PBEsol predicts that NbTaN2 in No. 164 has a mean atomic volume of 10.6 Å3/atom. r²SCAN predicts that AlLuO3 in No. 161 has an electron effective mass m* of 0.41 m_0. PBE0 gives Na4FeO4 in P-1 a calculated largest energy gap near the Fermi level of 2.912 eV, a calculated E_LUMO − E_HOMO of 2.912 eV and a largest local magnetic moment (spin contribution) of 2.969 Bohr magnetons. When it is measured, the ordered moment is 3.36 μB (for Fe, give or take 0.12, at 2 K, by neutron diffraction, on a powder). rev-vdW-DF2 gives a sheet of WMoTe4 in Pmma (1 layer) a mh* (harmonic average over directions) of 0.552 m_0. r²SCAN predicts that a neutral missing scandium atom (VSc) (site 3 of 3) in Sc7Mg in No. 187 (24-atom cell, Sc-rich) has a ΔEf of 1.97 eV. LDA gives a neutral Cd vacancy (next to 3 As, 3 Cd and 1 P) in MgCd2PAs in P3m1 (30-atom cell, from the pure elements) (remark: doubtful: it includes the strain energy of another functional's geometry) a ΔEf of 1.26 eV. r²SCAN predicts that Ge substituting for As in omeiite (OsAs2) in Pnnm (1 in 16) has a cell parameter a of 5.437 angstrom, a b lattice parameter of 6.218 angstrom, a lattice constant c of 3.036 angstrom, an average distance from the impurity site to the 4 nearest atoms of 2.511 angstrom and a ΔV_atom/V_atom of 0.288 %. PBE+D3 gives a two-dimensional structure of Sb2Te3 in No. 166 (2 layers) an ionisation energy of 4.71 eV. PBE+D3(BJ) predicts that a sheet of HfSSe in P3m1 (3 layers) has a nearest-neighbor distance averaged over all atoms of 2.586 angstrom, an out-of-plane distance between the outermost atoms of 14.94 angstrom and a mean layer spacing of 5.945 angstrom. MACE-MPA-0 (machine-learned potential) gives a (100) slab of ZnMgTe2 in No. 31 (4.5 Å film) a surface energy γ of 0.20 J m-2. MACE-MPA-0 (machine-learned potential) gives a neutral Zn-on-Sn antisite in Zn2SnGeO6 in R3 (40-atom cell, from the pure elements) a ΔEf of 2.61 eV. MACE-MPA-0 (machine-learned potential) gives the (110) surface of CsCl-type RuSi in Pm-3m (10.4 Å film) a surface energy γ of 1.70 J m-2.